Calculated properties

Task: estimate the HSE06 result for ferroelectric NbLiO$_{3}$.
Answer: calculated E$_{g}$^dir 5.17 eV
As measured, it has a smallest direct gap of 4.0 eV (single crystal, 298 K, direct transition).

Task: estimate the PET-MAD (a learned potential that was trained on r2SCAN), at its own relaxed structure and not DFT's result for zinc-blende BeS.
Answer: E$_{f}$ -1.22 eV/atom
Experiment gives it a formation enthalpy of -56 kcal/mol, or -1.21 eV/atom (zincblende, 298.15 K, solution calorimetry).

Task: estimate the r2SCAN+rVV10 result for cubic ZnKF$_{3}$.
Answer: ε$_{s}$ 8.0
Experimentally, it has a static permittivity of 8.85.

Task: estimate the r²SCAN result for hexagonal Ce$_{2}$O$_{3}$.
Answer: E$_{f}$ -3.65 eV/atom
Measurements on it find a formation enthalpy of -1796.2 kJ/mol (298 K).

Q: What does r2SCAN-L give for B2 AlRu?
A: The V/N is 13.4 Å^3/atom.
As measured, AlRu (Pm-3m) has a volume of 13.39 Å³/atom (diffraction).

Q: What does r2SCAN+rVV10, corrected for spin-orbit coupling give for Bi$_{2}$Ge$_{3}$O$_{9}$ (space group P6$_{3}$/m)?
A: The E$_{f}$ is -1.63 eV/atom.

Q: What does vdW-DF2 give for calcite-type FeBO$_{3}$?
A: The Fe spin moment is 3.71 Bohr magnetons.
Measurements on it find an ordered moment of 4.7 μB (for Fe, at 77 K).

Q: What does PBEsol give for PdTe$_{2}$ (space group P-3m1)?
A: The unit-cell edge length a is 4.040 angstrom and the c lattice constant is 5.069 angstrom.
When it is measured, a = 4.037, c = 5.126 Å (Cd(OH)2 type, 293 K, X-ray powder diffraction).

Task: estimate the evGW0 result for In$_{3}$Ru (space group P4$_{2}$/mnm) (single point on the r2SCAN geometry).
Answer: calculated E$_{g}$^dir 0.91 eV

Q: What does r2SCANh give for ZrGeTe4 (space group Cmc21)?
A: The calculated E$_{g}$^dir is 1.09 eV.

Q: What does QSGW with the vertex give for marcasite-type RuAs$_{2}$ (single point on the r2SCAN geometry)?
A: The calculated bandgap is 0.81 eV.
Measurements on RuAs2 (Pnnm) find a band gap of 0.69 eV (powder, temperature-dependent resistivity).

Q: What does B3LYP give for fluorite-type LuH2 (space group Fm-3m)?
A: The E$_{f}$ is -0.71 eV/atom.
Experiment gives LuH2 (Fm-3m) a formation enthalpy of -208 kJ/mol.

Task: estimate the r2SCAN0 result for tetragonal BiOCl (space group P4/nmm) (remark: the highest of several in any direction).
Answer: zone-center LO phonon frequency 571 cm-1

Q: What does LDA give for cubic Sc$_{2}$O$_{3}$?
A: The unit-cell edge length a is 9.695 angstrom.
Measurements on Sc2O3 (Ia-3) find a = 9.847 Å (bixbyite).

Task: estimate the HSE06+D3 result for CePO4 (space group P21/c).
Answer: net magnetization 0.17 Bohr magnetons per atom

Q: What does PBE0 give for Bi$_{2}$Cs$_{3}$Br$_{9}$ perovskite?
A: The V/N is 41.2 Å^3/atom.
As measured, Bi2Cs3Br9 (P-3m1) has a volume of 38.79 Å³/atom (diffraction).

Task: estimate the r²SCAN result for InBr (space group Cmcm).
Answer: cohesion energy 2.63 eV/atom

Q: What does MS2 give for PdSe (space group P4$_{2}$/mbc)?
A: The unit-cell edge length a is 11.604 angstrom and the c lattice constant is 7.035 angstrom.
When PdSe (P42/mbc) is measured, a = 11.565, c = 6.998 Å.

Task: estimate the r²SCAN result for Aurivillius-phase Nb$_{2}$Bi$_{2}$SrO$_{9}$ (space group Cmc2$_{1}$).
Answer: unit-cell edge length a 24.984 angstrom and c lattice constant 5.590 angstrom
In the lab, it shows a = 25, b = 5.506, c = 5.506 Å (diffraction, on the paper's own axes).

Q: What does PBE give for Ni$_{12}$Yb$_{2}$P$_{7}$ (space group P-6)?
A: The V/N is 12.4 Å^3/atom.
Experimentally, it has a volume of 12.36 Å³/atom (diffraction).

Q: What does revPBE give for TiN (remark: the same as its TO mode, since it is a metal in this method)?
A: The zone-center LO phonon frequency is 493 cm-1.

Task: estimate the vdW-DF-cx result for TbVO4 (space group I41/amd).
Answer: unit-cell edge length a 7.152 angstrom and c lattice constant 6.277 angstrom
Experiment gives TbVO4 (I41/amd) a = 7.183, c = 6.331 Å (tetragonal zircon, diffraction).

Q: What does r2SCANh give for cubanite (CuFe2S3) (space group Pnma)?
A: The C$_{33}$ is 110 GPa, the C$_{44}$ is 24.8 GPa and the C$_{66}$ is 18.7 GPa.

Q: What does vdW-DF3-opt2 give for orthorhombic GeS?
A: The V/N is 20.7 Å^3/atom.
In the lab, GeS (Pnma) shows a volume of 20.48 Å³/atom (diffraction).